{"compound": "InSc2Zn", "space_group": "Fm-3m, no. 225", "method": "r2SCAN", "formation energy from the elements [eV/atom]": -0.48}
{"compound": "Ge4Mn", "space_group": "Im-3m, no. 229", "method": "PBEsol", "N(E) within ~0.2 eV of EF [states/eV per atom]": 0.622, "spin polarisation near the Fermi level [%]": 15.06, "maximum spin magnetic moment on a single atom [μB]": 2.400}
{"compound": "GaMg4Sn", "space_group": "P4/mmm, no. 123", "method": "PBEsol", "volume [Å³ per atom]": 23.9}
{"compound": "H6NaOsY", "space_group": "F-43m, no. 216", "method": "r2SCAN", "remark": "without LO-TO splitting", "ω_max(Γ) [cm⁻¹]": 2004}
{"compound": "PtPdZn", "space_group": "I4mm", "method": "PBEsol", "N(E) within ~0.2 eV of EF [states/eV per atom]": 0.378, "avg. Fermi velocity vF [10⁵ m/s]": 8.037, "Hill-averaged shear modulus GH [GPa]": 65.97, "Hill-averaged Young's modulus [GPa]": 178.7, "elastic tensor component C11 [GPa]": 306.2, "elastic tensor component C12 [GPa]": 123.4}
{"compound": "rhombohedral BiFeO3", "space_group": "R3c, no. 161", "system": "under uniaxial strain of -1% in the [0001] direction", "method": "DD-PBE0", "magnetic moment per atom [μB/atom]": 0.00, "measured": "BiFeO3 (perovskite): saturation moment per atom = 0.01 μB (in a saturating field, 5 K, weak ferromagnetism of canted antiferromagnet, epitaxial film, SQUID magnetometry)"}
{"compound": "MoPt2-type Pt2W", "system": "under uniaxial strain of -1.5% in the [100] direction", "method": "HSE06", "remark": "without LO-TO splitting", "ω_max(Γ) [cm⁻¹]": 194}
{"compound": "CsI2", "space_group": "C2/m", "method": "DD-r2SCANH", "calculated Eg^dir [eV]": 3.239}
{"compound": "Cs2TlInCl4", "space_group": "P2/m", "method": "r2SCAN", "volume [Å³ per atom]": 37.6}
{"compound": "CaLaNi2Si4", "space_group": "Amm2, no. 38", "system": "under 6 GPa", "method": "PBEsol", "volume [Å³ per atom]": 16.2}
{"compound": "PtCuGa4", "space_group": "P4/mmm", "method": "LAK", "formation energy from the elements [eV/atom]": -0.36}
{"compound": "Ti2RhAl3", "space_group": "P3m1", "method": "PBEsol", "remark": "without LO-TO splitting", "ω_max(Γ) [cm⁻¹]": 345}
{"compound": "Ge2NbSc2Zr", "space_group": "P-4m2, no. 115", "method": "HSE06", "lowest zone-center optical phonon frequency (negative if imaginary) [cm⁻¹]": 125.8}
{"compound": "MnGeN2", "space_group": "P63/mmc", "method": "PBEsol+DMFT", "calculated Eg [eV]": 0.00, "measured": "MnGeN2 (Pna21): band gap = 2.5 eV (powder, diffuse reflectance)"}
{"compound": "N4Zr3", "space_group": "R-3m, no. 166", "method": "WC", "calculated Eg [eV]": 1.05, "measured": "N4Zr3 (cubic Th3P4 type, I-43d): band gap = 1.6 eV (direct; spectroscopy combined with theory, soft X-ray spectroscopy)"}
{"compound": "Ag2Ti", "space_group": "P4/nmm, no. 129", "method": "EAM (force field)", "Hill-averaged shear modulus GH [GPa]": 29.40, "Hill-averaged Young's modulus [GPa]": 80.14, "elastic tensor component C11 [GPa]": 149.2, "elastic tensor component C12 [GPa]": 53.95, "elastic tensor component C13 [GPa]": 88.28, "elastic tensor component C33 [GPa]": 118.6}
{"compound": "MoAsP", "space_group": "C2/m", "method": "r2SCAN", "volume [Å³ per atom]": 15.9}
{"compound": "Cs3Au2Br", "space_group": "P4/mmm", "method": "r2SCAN", "remark": "without LO-TO splitting", "ω_max(Γ) [cm⁻¹]": 90}
{"compound": "Co4GaY", "space_group": "F-43m, no. 216", "system": "under uniaxial strain of -1% in the [001] direction", "method": "PBEsol+DMFT", "calculated Eg [eV]": 0.00}
{"compound": "GaGeSb", "space_group": "R-3m, no. 166", "method": "PBEsol", "elastic tensor component C33 [GPa]": 116.2, "elastic tensor component C44 [GPa]": 26.75, "ν_VRH": 0.267, "Vickers hardness predicted by an empirical model [GPa]": 4.548, "longitudinal acoustic velocity (polycrystalline average) [km s⁻¹]": 4.160, "transverse acoustic velocity vT in polycrystalline form [km s⁻¹]": 2.345}
{"compound": "N2SeZr2", "space_group": "P6_3/mmc, no. 194", "method": "HSE06", "volume [Å³ per atom]": 15.1}
{"compound": "LaAlPAs", "space_group": "P-4m2", "system": "on the lattice of InAlPAs", "method": "HSE06", "calculated Eg [eV]": 0.00}
{"compound": "NaScSTe", "space_group": "Cc", "method": "WC", "directional harmonic mean hole mass ⟨1/mh*⟩⁻¹ [m₀]": 0.537}
{"compound": "Ce2FeCo3P4", "space_group": "C222", "method": "r2SCAN", "remark": "doubtful", "N(E) within ~0.4 eV of EF [states/eV per atom]": 0.720, "spin polarisation near the Fermi level [%]": -33.01, "maximum spin magnetic moment on a single atom [μB]": 1.611, "alloy formation enthalpy from the I4/mmm parent compounds CeFe2P2 and CeCo2P2 [meV per atom]": -5.213}